Calculated properties

Compound	Symmetry	Functional	Calculated E$_g$ [eV]	experiment
Sr$_2$HgAsSb	No. 36	PBEsol	0.00	-
SnS (tin monosulfide)	No. 19	HISS	1.84	SnS (Pnma): band gap 1.01 eV (powder, diffuse reflectance spectroscopy)